Formula	Space group	Theory	Lattice parameter a [Å]	Lattice parameter c [Å]	expt.
PtTe	R-3m	r²SCAN+rVV10	3.964	20.22	a = 3.953, c = 19.794 Å (single crystal, 200 K, single-crystal X-ray diffraction)